First-principles data

When strontium calcium zinc silicide (SrCaZn2Si2) (P-3m1) is calculated with GGA-PBEsol (remark: without LO-TO splitting), the highest phonon wavenumber at q = 0 (without LO–TO splitting) is 311 cm-1. When hafnium iron boride (HfFeB4) (Cmmm) is calculated with GGA-PBEsol, the formation energy is -0.72 eV atom⁻¹. We ran GGA-PBEsol on silver gold oxide (AgAuO3) (Cc) and found that its electron effective mass m* is 1.12 m₀. When the (10-10) surface of wurtzite InN (P63mc) (12.3 Å film) is calculated with SCAN, the computed bandgap energy is 0.31 eV. In the lab, bulk InN (P63mc) shows a band gap of 0.7 eV (approximate). We ran r²SCAN on the (010) surface of In3AlN2As2 (Cm) (5.5 Å film) and found that its E_surf is 0.60 J/m². When a neutral interstitial lithium atom in aluminum chloride (AlCl3) (R-3) (32-atom simulation cell) is calculated with HSE06+D3(BJ) (remark: doubtful), the net spin magnetisation per cell is 0.000 μ_B and the highest spin magnetic moment among all atomic sites is 0.000 μ_B. When a neutral Cu interstitial in NbWSi3C5 (P3m1) (40-atom cell) is calculated with HSEsol (remark: doubtful: the cells may differ in a second way, such as a distortion that only some of them made, so their differences needn't come from the stated change), the DOS near E_F (about ±0.4 eV) is 0.145 states/eV per atom. We ran PBEsol0 on an erbium atom occupying a uranium lattice site (site 1 of 3) in beta-U3O8 (sublattice concentration 1/12) (remark: doubtful) and found that its computed largest energy gap near the Fermi level is 2.454 eV. Experimentally, U3O8 (Amm2) has a band gap of 1.89 eV (film, UV-vis spectroscopy). When zirconium niobium tantalum germanide (Zr2Nb3TaGe4) (Pm) is calculated with GGA-PBEsol, the average volume per atom is 17.1 Å^3/atom. We ran GGA-PBEsol on U2BiN2 (I4/mmm) and found that its DOS near E_F (about ±0.2 eV) is 1.648 states/eV per atom, its spin polarization near the Fermi level is 96.09 % and its highest spin magnetic moment among all atomic sites is 1.183 μ_B. We ran LDA on a (110) film of intermetallic Sc2ZrZn (~9 Å thick, indexed on the ordered crystal's axes, outermost Sc replaced by Al) and found that its work function φ is 3.92 eV. When sodium gold carbide (NaAuC2) (P-6m2) is calculated with HSE, the computed bandgap energy is 2.77 eV. When a (100) slab of intermetallic V8Ir (I4/mmm) (13.3-Å-thick slab) is calculated with HSE, the work function φ is 3.84 eV. We ran HSE on β-Sr2SiO4 and found that its length of lattice vector a is 5.694 Å, its b lattice parameter is 7.086 Å and its c is 11.01 Å. In the lab, it shows a = 5.661, b = 7.081 Å (298 K, synchrotron powder X-ray diffraction, on the paper's own axes). We ran WC on a (100) slab of magnesium lead selenide (MgPb4Se5) (C2/m) (12.2-Å-thick slab) and found that its ionisation energy is 4.37 eV. When a lead atom occupying an aluminum lattice site (site 3 of 3) in Al4CO4 (Cmc2_1) (doped with 6.25% lead) is calculated with optB88-vdW, the computed largest energy gap near the Fermi level is 1.806 eV and the computed ε(lowest unoccupied) − ε(highest occupied) is 0.425 eV. When intermetallic Ru2Rh2Co3 (Cm) is calculated with PET-OMat-S (machine-learned potential), the average volume per atom is 12.9 Å^3/atom. We ran r²SCAN+D4 on a neutral indium monovacancy (site 2 of 3) in In3Al4P6As (Cm) (42-atom cell, chemical potentials of the pure elements) and found that its defect formation enthalpy ΔH_f is 4.65 eV. When intermetallic Ag4CuAl3 (P2/m) is calculated with OFR2, the DOS near E_F (about ±0.4 eV) is 0.260 states/eV per atom. When a neutral nitrogen monovacancy (next to 1 Al) in InAlNSb (P3m1) (32-atom cell, chemical potentials of the pure elements) is calculated with LDA (remark: doubtful: it includes the strain energy of another functional's geometry), the defect formation enthalpy ΔH_f is 1.70 eV. We ran BLYP on the (11-20) surface of CrTi2ZrN4 (R3m) (6.1 Å film) and found that its DOS near E_F (about ±0.2 eV) is 0.486 states/eV per atom, its spin polarization near the Fermi level is 2.10 % and its highest spin magnetic moment among all atomic sites is 2.540 μ_B. When Mo3S3SeTe2 (Cm) is calculated with r²SCAN+D3(BJ), the formation energy is -0.73 eV atom⁻¹. We ran LDA on a neutral copper monovacancy in intermetallic Ta3Cu2 (I4/mmm) (copper-rich, 25 atoms/cell) (remark: doubtful: it includes the strain energy of another functional's geometry) and found that its defect formation enthalpy ΔH_f is 2.04 eV. When SnGeSc4Te8 (C222) is calculated with r²SCAN, the Sn–neighbour distance averaged over the 6 closest atoms is 3.070 Å.